Simulation summary

Calculations on Cd substituting for Zn in ZnO (F-43m) (1 in 16) with r²SCAN yield a unit cell dimension a of 4.583 Å, a ⟨d⟩ from the doped site to its 4 NNs of 2.169 Å and a ΔV_atom/V_atom of 2.005 %.

Calculations on a sodium-on-strontium substitution (NaSr) in strontium thiogallate (Cccm) (1 in 4) with r²SCAN yield a unit cell dimension a of 6.048 Å, a b of 10.47 Å, a unit-cell parameter c of 10.49 Å, a ⟨d⟩ from the doped site to its 8 NNs of 3.138 Å and a ΔV_atom/V_atom of -0.636 %.

With GGA-PBEsol, we obtain for a slab cut parallel to the (001) plane of GeMnZr (about 14 Å thick (on the ordered crystal's own axes)) a unit cell dimension a of 3.750 Å, a ⟨dNN⟩ of 2.548 Å and a vertical distance between the top and bottom atoms of 10.64 Å.

Calculations on an indium-on-boron substitution (InB) in chalcopyrite BCuS2 (1 in 8) with r²SCAN yield a unit cell dimension a of 5.042 Å, a unit-cell parameter c of 9.356 Å, a ⟨d⟩ from the doped site to its 4 NNs of 2.395 Å and a ΔV_atom/V_atom of 5.641 %.

With r²SCAN, we obtain for a silicon-on-germanium substitution (SiGe) in GeLi2S4Zn (Pc) (1 in 8) a unit cell dimension a of 6.241 Å, a b of 6.534 Å, a unit-cell parameter c of 10.01 Å, a ⟨d⟩ from the doped site to its 4 NNs of 2.137 Å and a ΔV_atom/V_atom of -0.317 %.

Calculations on ordered Ge0.5Si2.5N4 (I-4) with HSE yield a unit cell dimension a of 6.475 Å and a unit-cell parameter c of 6.518 Å.

Calculations on tin ditelluride (I4/mmm) with r²SCAN+rVV10 yield a unit cell dimension a of 4.374 Å and a unit-cell parameter c of 19.87 Å.

With r²SCAN, we obtain for an oxygen-on-nitrogen substitution (ON) (site 7 of 7) in Al3GaIn3N7 (Cm) (1 in 21) a unit cell dimension a of 14.50 Å, a b of 3.272 Å, a unit-cell parameter c of 8.035 Å, a ⟨d⟩ from the doped site to its 4 NNs of 2.064 Å and a ΔV_atom/V_atom of 0.464 %.

With GGA-PBEsol, we obtain for CoFe5 (P4/mmm) a unit cell dimension a of 2.796 Å and a unit-cell parameter c of 8.395 Å.

With r²SCAN, we obtain for a sodium-on-tantalum substitution (NaTa) (6-fold site) in ε-tantalum mononitride (P-62m) (1 in 18) a unit cell dimension a of 5.219 Å, a unit-cell parameter c of 2.916 Å, a ⟨d⟩ from the doped site to its 6 NNs of 2.250 Å and a ΔV_atom/V_atom of 0.432 %.

With GGA-PBEsol, we obtain for an indium-on-aluminum substitution (InAl) in L12 trinickel aluminide (11.1% In) a unit cell dimension a of 3.539 Å, a ⟨d⟩ from the doped site to its 12 NNs of 2.568 Å and a ΔV_atom/V_atom of 1.674 %.

With r²SCAN, we obtain for CaIn2PbBr6 (R3) a unit cell dimension a of 8.029 Å and a unit-cell parameter c of 19.85 Å.

Calculations on BaCoO8Te2 (C2/m) with HSE yield a unit cell dimension a of 8.725 Å, a b of 5.847 Å, a unit-cell parameter c of 7.940 Å, a calculated density of 4.763 g/cc, a ⟨dNN⟩ of 1.903 Å and a β (conventional cell) of 94.11 °.

Calculations on a platinum-on-gold substitution (PtAu) (site 2 of 3) in Au5Pd6Zn (Immm) (6.67% Pt) with GGA-PBEsol yield a unit cell dimension a of 3.999 Å, a b of 7.703 Å, a unit-cell parameter c of 11.98 Å, a ⟨d⟩ from the doped site to its 12 NNs of 2.792 Å and a ΔV_atom/V_atom of -0.517 %.

Calculations on LuScCu2O2S2 (P4mm) with r²SCAN yield a unit cell dimension a of 3.694 Å, a unit-cell parameter c of 8.288 Å, a calculated density of 6.507 g/cc, a ⟨dNN⟩ of 2.244 Å and an average distance between S and its 4 nearest neighbours of 2.390 Å.

With r²SCAN, we obtain for an arsenic-on-selenium substitution (AsSe) in Ag2BaS3SeSi (Cm) (1 in 4) a unit cell dimension a of 8.037 Å, a b of 9.591 Å, a unit-cell parameter c of 6.287 Å, an average distance from the impurity site to its closest neighbour of 2.285 Å and a ΔV_atom/V_atom of -0.905 %.

With r²SCAN, we obtain for a gold-on-tin substitution (AuSn) in atokite (Pd3Sn) (12.5% Au) a unit cell dimension a of 3.997 Å, a ⟨d⟩ from the doped site to its 12 NNs of 2.845 Å and a ΔV_atom/V_atom of -0.272 %.

Calculations on a bromine-on-selenium substitution (BrSe) (4-fold site) in CaCr2Se4 (P2/m) (1 in 16) with r²SCAN yield a unit cell dimension a of 6.450 Å, a b of 3.795 Å, a unit-cell parameter c of 7.012 Å, a ⟨d⟩ from the doped site to its 4 NNs of 2.777 Å and a ΔV_atom/V_atom of 1.604 %.

With r²SCAN, we obtain for TiTa2C2 (C2/c) a unit cell dimension a of 5.368 Å, a b of 9.317 Å, a unit-cell parameter c of 5.384 Å, a calculated density of 11.37 g/cc, a ⟨dNN⟩ of 2.123 Å and a β (conventional cell) of 109.7 °.

Calculations on ordered TaWS3.5Te0.5 (P1) with r²SCAN+D3(BJ) yield a unit cell dimension a of 3.235 Å, a b of 5.717 Å and a unit-cell parameter c of 13.11 Å.

Calculations on N substituting for C (site 1 of 2) in Ti4C3Bi (P63/mmc) (16.7% N) with r²SCAN yield a unit cell dimension a of 3.159 Å, a unit-cell parameter c of 23.70 Å, a ⟨d⟩ from the doped site to its 6 NNs of 2.175 Å and a ΔV_atom/V_atom of -0.796 %.

With r²SCAN+D3(BJ), we obtain for ordered InSe0.5S0.5 (P3m1) a unit cell dimension a of 3.948 Å and a unit-cell parameter c of 24.84 Å.

With HSE, we obtain for a niobium-on-silicon substitution (NbSi) in β-cristobalite silicon dioxide (I-42d) (1 in 16) a unit cell dimension a of 5.056 Å, a unit-cell parameter c of 7.444 Å, a ⟨d⟩ from the doped site to its 4 NNs of 1.907 Å and a ΔV_atom/V_atom of 3.185 %.

With r²SCAN, we obtain for a silver-on-rhodium substitution (AgRh) (next to 1 Co and 6 La) in CoLa6PtRh2 (R3) (1 in 8) a unit cell dimension a of 7.166 Å, a unit-cell parameter c of 19.91 Å, a ⟨d⟩ from the doped site to its 7 NNs of 3.102 Å and a ΔV_atom/V_atom of 0.842 %.

With r²SCAN, we obtain for Nb substituting for Hf in HfRhCuZn (F-43m) (1 in 8) a unit cell dimension a of 6.201 Å, a ⟨d⟩ from the doped site to its 8 NNs of 2.637 Å and a ΔV_atom/V_atom of -0.556 %.

Calculations on C4Ge11PSi12Sn4 (Cm) with r²SCAN yield a unit cell dimension a of 22.57 Å, a b of 7.640 Å and a unit-cell parameter c of 7.728 Å.

Calculations on sudovikovite (platinum diselenide) with r²SCAN+D3(BJ) yield a unit cell dimension a of 3.734 Å, a unit-cell parameter c of 5.189 Å, a calculated density of 9.356 g/cc, a ⟨dNN⟩ of 2.514 Å and an average distance between Se and its 3 nearest neighbours of 2.514 Å. As measured, PtSe2 (P-3m1) has a = 3.728, c = 5.081 Å (1T) and a density of 9.53 g/cm³.

With r²SCAN, we obtain for a manganese-on-magnesium substitution (MnMg) (14-fold site) in Au5CuMg4 (P4/mmm) (12.5% Mn) (remark: doubtful: the k-mesh, or the interpolation on it, may be too coarse) a unit cell dimension a of 3.270 Å and a unit-cell parameter c of 15.66 Å.

With r²SCAN, we obtain for a zinc-on-germanium substitution (ZnGe) (next to 3 Hf and 6 Rh) in GeHfRh (P31m) (1 in 9) a unit cell dimension a of 6.583 Å, a unit-cell parameter c of 3.902 Å, a ⟨d⟩ from the doped site to its 9 NNs of 2.623 Å and a ΔV_atom/V_atom of -0.181 %.

Calculations on Nb4Si3 (I4/mmm) with r²SCAN yield a unit cell dimension a of 3.396 Å, a unit-cell parameter c of 19.44 Å, a calculated density of 6.755 g/cc, a ⟨dNN⟩ of 2.717 Å and an average distance between Nb and its 10 nearest neighbours of 2.785 Å.

Calculations on Li substituting for Mg in MgHgTe2 (P3m1) (1 in 9) with r²SCAN yield a unit cell dimension a of 4.588 Å, a unit-cell parameter c of 7.540 Å, a ⟨d⟩ from the doped site to its 4 NNs of 2.743 Å and a ΔV_atom/V_atom of -0.816 %.

With r²SCAN, we obtain for magnesium sesquicarbide (Pnnm) a unit cell dimension a of 5.264 Å, a b of 6.402 Å and a unit-cell parameter c of 3.717 Å. Experimentally, it has a = 5.279 Å (powder X-ray diffraction, on the paper's own axes).